Calculated properties

K2TaNbO6 (Cm, no. 8), V(K)[0] (site 1 of 2), simulation box of 30 atoms by DFT-PBEsol → calculated largest spacing between adjacent energy levels near the Fermi level 2.135 eV, calculated ε(lowest unoccupied) − ε(highest occupied) 0.000 eV [measured: undoped KTa0.5Nb0.5O3 (alloy): band gap = 3.6 eV]
PdSnSe4 (C2/m) by HSE06+D3(BJ) → calculated largest spacing between adjacent energy levels near the Fermi level 0.361 eV, calculated ε(lowest unoccupied) − ε(highest occupied) 0.361 eV
MgSeO4 (Pnma, no. 62), Au(Mg), sublattice concentration 1/8 by r2SCAN+D3(BJ)-ATM (remark: doubtful) → calculated largest spacing between adjacent energy levels near the Fermi level 1.148 eV
BaPdAsO5 (C2/c), Sb substituting for As, 1 in 4 by DFT-HSE06 → calculated largest spacing between adjacent energy levels near the Fermi level 1.633 eV, calculated ε(lowest unoccupied) − ε(highest occupied) 0.137 eV
Hg7STe6 (I-4m2, no. 119), Sb(Hg) (site 4 of 4), sublattice concentration 1/14 by DFT-HSE06 → calculated largest spacing between adjacent energy levels near the Fermi level 0.346 eV, calculated ε(lowest unoccupied) − ε(highest occupied) 0.000 eV
aluminium nitride, bismuth atom occupying an aluminum lattice site, substituted fraction x = 1/36 by M06-SX → calculated largest spacing between adjacent energy levels near the Fermi level 3.361 eV, calculated ε(lowest unoccupied) − ε(highest occupied) 3.361 eV [measured: undoped AlN (P63mc): band gap = 6.0 eV (direct)]
CaV2O5 (Pmmn, no. 59), Fe(V), sublattice concentration 1/8 by DFT-HSE06 (remark: not the ground state; doubtful) → calculated largest spacing between adjacent energy levels near the Fermi level 1.742 eV
Ag2GeS3 (Cm) by DFT-HSE06 → calculated largest spacing between adjacent energy levels near the Fermi level 1.704 eV, calculated ε(lowest unoccupied) − ε(highest occupied) 1.704 eV [measured: Ag2GeS3 (Cmc21): band gap = 2.04 eV (powder, UV-vis diffuse reflectance)]
stannite Cu2ZnGeSe4, Ga(Ge), sublattice concentration 1/4 by DFT-HSE06 → calculated largest spacing between adjacent energy levels near the Fermi level 0.832 eV, calculated ε(lowest unoccupied) − ε(highest occupied) 0.000 eV [measured: undoped Cu2ZnGeSe4 (phase not stated): band gap = 1.6 eV (direct)]
GeGa2O4 (Ama2), Sn substituting for Ga, 1 in 12 by DFT-HSE06 → calculated largest spacing between adjacent energy levels near the Fermi level 1.738 eV, calculated ε(lowest unoccupied) − ε(highest occupied) 1.738 eV, total spin magnetic moment of the cell 1 μB, highest spin moment of any atom 0.205 μB
KInBr₃ (P3̄, #147), substitutional Rb impurity at the K site (9-fold site), on 1 of 8 sublattice sites by DD-r2SCANH → calculated largest spacing between adjacent energy levels near the Fermi level 4.761 eV, calculated ε(lowest unoccupied) − ε(highest occupied) 4.761 eV
Al2SiO5 (Pnnm), In substituting for Al (6-fold site), 1 in 8 by HISS → calculated largest spacing between adjacent energy levels near the Fermi level 7.359 eV, calculated ε(lowest unoccupied) − ε(highest occupied) 7.359 eV [measured: undoped Al2SiO5 (andalusite, Pnnm): band gap = 9.2 eV (300 K, normal-incidence specular reflectance)]
K2Na3AuO4 (C2/m, no. 12), V(K)[0], simulation box of 30 atoms by DFT-HSE06 → calculated largest spacing between adjacent energy levels near the Fermi level 2.964 eV, calculated ε(lowest unoccupied) − ε(highest occupied) 0.037 eV, total spin magnetic moment of the cell 1 μB, highest spin moment of any atom 0.203 μB
WMoS2Te2 (R3m), Br substituting for S (next to 3 Mo), 1 in 8 by DFT (LDA) → calculated largest spacing between adjacent energy levels near the Fermi level 0.210 eV, calculated ε(lowest unoccupied) − ε(highest occupied) 0.000 eV
Ba2LaTaO6 (R-3, no. 148), Hf(Ba), dopant: Hf, 12.5% by GW (G0W0@r2SCAN) → calculated largest spacing between adjacent energy levels near the Fermi level 3.552 eV, calculated ε(lowest unoccupied) − ε(highest occupied) 1.463 eV
Hf2ZrS4Se2 (P3m1), Te substituting for Se (next to 3 Hf), 1 in 8 by optB88-vdW → calculated largest spacing between adjacent energy levels near the Fermi level 0.216 eV, calculated ε(lowest unoccupied) − ε(highest occupied) 0.216 eV
YF3 (P-3c1, no. 165), Li(i)[0], simulation box of 24 atoms by DFT-PBEsol → calculated largest spacing between adjacent energy levels near the Fermi level 7.562 eV, calculated ε(lowest unoccupied) − ε(highest occupied) 0.000 eV
InAl5P2Sb4 (Cm), Ga substituting for Al (site 2 of 5), 6.67% Ga by HSEsol → calculated largest spacing between adjacent energy levels near the Fermi level 0.862 eV, calculated ε(lowest unoccupied) − ε(highest occupied) 0.862 eV
β-FeSO4, Al(Fe), sublattice concentration 1/8 by PBEsol0 (remark: doubtful) → calculated largest spacing between adjacent energy levels near the Fermi level 2.208 eV
BeAg2GeS4 (I-4, no. 82), Se(S), dopant: Se, 12.5% by PBEsol+D3(BJ) → calculated largest spacing between adjacent energy levels near the Fermi level 1.311 eV, calculated ε(lowest unoccupied) − ε(highest occupied) 1.311 eV
PbCdSn2Te4 (P-1), Sb substituting for Sn, 1 in 8 by r2SCAN-L (remark: doubtful: the cells may differ in a second way, such as a distortion that only some of them made, so their differences needn't come from the stated change) → calculated largest spacing between adjacent energy levels near the Fermi level 0.220 eV
WMo3Se8 (Imm2), neutral Se vacancy (site 2 of 4), 24-atom cell by r2SCAN+rVV10 → calculated largest spacing between adjacent energy levels near the Fermi level 0.305 eV, calculated ε(lowest unoccupied) − ε(highest occupied) 0.305 eV
ScIn6GaN8 (C2/m), neutral N vacancy (site 3 of 4), 32-atom cell by DFT-HSE06 (remark: doubtful) → calculated largest spacing between adjacent energy levels near the Fermi level 0.569 eV
Mg3SeTe2 (Cc), Ag substituting for Mg (site 1 of 3), 1 in 18 by r2SCAN+D3(BJ)-ATM → calculated largest spacing between adjacent energy levels near the Fermi level 2.449 eV, calculated ε(lowest unoccupied) − ε(highest occupied) 0.163 eV
SnSi4Ge5 (Imm2, no. 44), Sn(Ge)[0] (site 2 of 5), simulation box of 30 atoms by HSE06@PBE → calculated largest spacing between adjacent energy levels near the Fermi level 0.787 eV, calculated ε(lowest unoccupied) − ε(highest occupied) 0.787 eV
2H-CuAlO2, Pb(Cu), sublattice concentration 1/8 by DFT-HSE06 → calculated largest spacing between adjacent energy levels near the Fermi level 0.805 eV, calculated ε(lowest unoccupied) − ε(highest occupied) 0.000 eV
MgCdTe2 (R3m, no. 160), Ag(Mg) (site 1 of 2), sublattice concentration 1/8 by DFT-r2SCAN → calculated largest spacing between adjacent energy levels near the Fermi level 1.642 eV, calculated ε(lowest unoccupied) − ε(highest occupied) 0.000 eV
GaB4P5 (Imm2, no. 44), V(P)[0] (next to 2 B and 2 Ga), simulation box of 30 atoms by DFT-HSE06 → calculated largest spacing between adjacent energy levels near the Fermi level 0.676 eV, calculated ε(lowest unoccupied) − ε(highest occupied) 0.000 eV, total spin magnetic moment of the cell 1 μB, highest spin moment of any atom 0.177 μB
Sr2SnO4 (P42/ncm, no. 138), Pb(Sn), sublattice concentration 1/4 by DFT-HSE06 → calculated largest spacing between adjacent energy levels near the Fermi level 3.744 eV, calculated ε(lowest unoccupied) − ε(highest occupied) 3.744 eV [measured: undoped Sr2SnO4 (Cmce): optical gap = 4.6 eV (roughly, at an unstated temperature, by optical absorption)]
FeSO4F (C2/c, no. 15), N(O) (site 1 of 2), sublattice concentration 1/16 by DFT-r2SCAN (remark: not the ground state; doubtful) → calculated largest spacing between adjacent energy levels near the Fermi level 1.077 eV, calculated ε(lowest unoccupied) − ε(highest occupied) 1.077 eV
MgZn2S3 (Cmc21, no. 36), O(i)[0], simulation box of 48 atoms by MS1 → calculated largest spacing between adjacent energy levels near the Fermi level 3.287 eV, calculated ε(lowest unoccupied) − ε(highest occupied) 3.287 eV
MgCdHgS3 (P3m1, no. 156), In(Cd) (site 1 of 2), sublattice concentration 1/8 by BLYP → calculated largest spacing between adjacent energy levels near the Fermi level 0.445 eV, calculated ε(lowest unoccupied) − ε(highest occupied) 0.000 eV